Simulation summary

crystal; space group; case; observed; method; result
Ni4Si; I4/m, #87; -; -; WC; density of states N(E) averaged over approximately EF ± 0.4 eV 1.169 states/eV per atom
La5SnTe4; I4/m; (100) surface, 10.2 Å film; -; HSE03; WF 2.83 eV
Co2BaF6; P-31m, #162; (11-20)-oriented surface, 5.3 Å thin film; -; HSE06; surface energy γ 0.42 J/m2
L12 GaFe3; Pm-3m, #221; -; GaFe3 (Fm-3m): ordered moment = 2.5 μB (for Fe); HISS; "density of states N(E) averaged over approximately EF ± 0.4 eV 0.511 states/eV per atom; spin polarization P close to the Fermi level -55.36 %; largest single-site spin moment (m_max) 3.029 Bohr magnetons"
TaNi4P2; P42/mnm; -; -; r²SCAN; "a-axis lattice constant 6.786 Å; cell length c 3.498 Å; mass density 9.848 g/cm^3; average nearest-neighbor distance ⟨dNN⟩ 2.250 Å; minimum distance between any two atoms 2.179 Å"
ScSe2; C2/m, #12; (001)-oriented surface, 10.4 Å thin film; -; LDA; ionization energy 5.33 eV
Ge3Si; P3m1, #156; arsenic replacing silicon (As_Si) (site 1 of 4), substituted fraction x = 1/12; -; r2SCANh; largest single-site spin moment (m_max) 0.079 Bohr magnetons
SnHf4Se10; C2/m, #12; neutral selenium vacancy (V_Se) (site 3 of 5), 30-atom supercell, elemental reference states; -; rVV10; defect formation enthalpy ΔHf 2.31 eV
CuAg8; R-3, #148; -; -; PET-MAD-S 1.6 (machine-learned potential); cell volume per atom 16.8 Å3/atom
ReOCl4; I4; S substituting for O, 1 in 5; -; GW (G₀W₀@r2SCAN); "calculated largest gap near EF 2.121 eV; calculated ε(lowest unoccupied) − ε(highest occupied) 2.121 eV"
InCuPd4; C2/m, #12; zinc replacing palladium (Zn_Pd) (next to 2 Cu, 3 In and 7 Pd), substituted fraction x = 1/24; -; PET-OMat-S (machine-learned potential); ΔE_sub -0.37 eV
In2HfSiO7; Cm; (010) surface, 13.2 Å film; -; HSE06; calculated minimum vertical band gap 4.290 eV
VMoP2; P-3m1; (10-10) surface, 10.9 Å film; -; AM05; density of states N(E) averaged over approximately EF ± 0.2 eV 0.649 states/eV per atom
Ti6CN2O3; C2/m, #12; (100)-oriented surface, 6.4 Å thin film; -; GGA-PBEsol; density of states N(E) averaged over approximately EF ± 0.2 eV 0.474 states/eV per atom
TiFeIrGa; F-43m; Pt substituting for Ir, 1 in 8; -; HSE06; "calculated ε(lowest unoccupied) − ε(highest occupied) 0.000 eV; cell spin magnetic moment 1 Bohr magnetons; largest single-site spin moment (m_max) 0.719 Bohr magnetons"
ZnBeS2; -; (010) surface slab, ~12 Å thick ({10-10} of the parent hexagonal lattice), outermost S replaced by Te; -; HSE06; calculated bandgap energy 2.20 eV